tetragonal WTiO5 (I4mm, no. 107) by DFT-PBE (remark: doubtful) => hole effective mass m_h* harmonically averaged over directions 1.423 m₀
trigonal AlGa2AsSb2 (P3m1, no. 156) by DFT (r2SCAN) => hole effective mass m_h* harmonically averaged over directions 0.121 m₀, VRH shear modulus G 37.66 GPa, VRH Young's modulus 93.36 GPa, elastic stiffness c11 116.6 GPa, elastic stiffness c12 34.74 GPa
rutile titanium dioxide, [001], [100] shear strain component = +3% by rev-vdW-DF2 (remark: doubtful: the cell may not be fully relaxed) => hole effective mass m_h* harmonically averaged over directions 3.074 m₀, E_strained − E_unstrained 3.451 meV atom⁻¹, τ_shear 3.480 GPa [measured: unstrained TiO2 (anatase, I41/amd): hole mass = 0.8 m_e (298 K)]
CSiO4 (Imm2), at 7.5 GPa by DFT (r2SCAN) => hole effective mass m_h* harmonically averaged over directions 1.547 m₀
cubic Al3GaN4 (P-43m, no. 215) by SCAN => hole effective mass m_h* harmonically averaged over directions 0.641 m₀
Cu2ZnHfSe4 (I-4), +2% uniaxial strain along [001], other dimensions held by DFT-PBEsol => hole effective mass m_h* harmonically averaged over directions 0.676 m₀, E_strained − E_unstrained 2.323 meV atom⁻¹, axial stress under uniaxial loading (tensile positive) 1.739 GPa
monoclinic Mo4SSe7 (Cm, no. 8), uniaxial ε_[010] = +1.6%, ε_⊥ = 0 by PBE+D3(BJ) => hole effective mass m_h* harmonically averaged over directions 0.865 m₀, E_strained − E_unstrained 2.645 meV atom⁻¹, axial stress under uniaxial loading (tensile positive) 2.852 GPa
tetragonal Al2AsSb (P-4m2, no. 115), uniaxially strained by -2% along [100] by DFT (r2SCAN) => hole effective mass m_h* harmonically averaged over directions 0.226 m₀, E_strained − E_unstrained 3.358 meV atom⁻¹, axial stress under uniaxial loading (tensile positive) -2.076 GPa
monoclinic hafnium germanate (P21/c, no. 14) by DFT-PBEsol => hole effective mass m_h* harmonically averaged over directions 1.735 m₀
alpha-mercurous molybdate, uniaxially strained by +2.4% along [001] by DFT (LDA) => hole effective mass m_h* harmonically averaged over directions 0.532 m₀
Sn2Si3C5 (P3m1) by LAK => hole effective mass m_h* harmonically averaged over directions 0.540 m₀
orthorhombic Zr3HfO8 (Amm2, no. 38) by DFT-PBEsol (remark: doubtful) => hole effective mass m_h* harmonically averaged over directions 1.553 m₀
cubic LiRbSe (F-43m, no. 216) by DFT (r2SCAN) (remark: doubtful) => hole effective mass m_h* harmonically averaged over directions 2.564 m₀
monoclinic Zn3MgO4 (Cm, no. 8), uniaxially strained by +0.5% along [001] by DFT-PBEsol => hole effective mass m_h* harmonically averaged over directions 0.617 m₀, E_strained − E_unstrained 0.087 meV atom⁻¹, axial stress under uniaxial loading (tensile positive) 0.572 GPa
orthorhombic AlBAs2 (I212121, no. 24), uniaxial ε_[001] = -3%, ε_⊥ = 0 by DFT-PBEsol => hole effective mass m_h* harmonically averaged over directions 0.262 m₀, E_strained − E_unstrained 7.094 meV atom⁻¹, axial stress under uniaxial loading (tensile positive) -4.234 GPa
trigonal InSc2N3 (P-3m1, no. 164) by r²SCAN+D3(BJ) => hole effective mass m_h* harmonically averaged over directions 0.423 m₀
cubic MoLiCsS4 (F-43m, no. 216) by SCAN => hole effective mass m_h* harmonically averaged over directions 1.248 m₀
cubic cesium lead bromide, uniaxially strained by -1.2% along [110] by rSCAN => hole effective mass m_h* harmonically averaged over directions 0.194 m₀ [measured: unstrained CsPbBr3 (Pnma): hole mass = 0.24 m_e (single crystal, angle-resolved photoelectron spectroscopy)]
monoclinic vanadyl phosphate (C2/m, no. 12), [010], [100] shear strain component = +1.5% by DFT-PBEsol => hole effective mass m_h* harmonically averaged over directions 2.248 m₀, E_strained − E_unstrained 0.069 meV atom⁻¹, τ_shear 0.123 GPa
monoclinic Mg5PbS3Se3 (Cm, no. 8), pressurized to 2 GPa by DFT-PBEsol (remark: doubtful) => hole effective mass m_h* harmonically averaged over directions 1.198 m₀
PbSrHf2O6 (Fm-3m) by DFT (LDA) (remark: doubtful) => hole effective mass m_h* harmonically averaged over directions 1.431 m₀
GaBN2 (R3m), at 20 GPa by DFT-PBEsol => hole effective mass m_h* harmonically averaged over directions 0.628 m₀
trigonal AlInCu2Se4 (P-3m1, no. 164), uniaxial ε_[11-20] = +2.25%, ε_⊥ = 0 by GLLB-SC => hole effective mass m_h* harmonically averaged over directions 0.662 m₀
rhombohedral sodium tetrachloroindate (R-3m, no. 166), pressurized to 1.5 GPa by PBE+D3(BJ) (remark: doubtful) => hole effective mass m_h* harmonically averaged over directions 1.634 m₀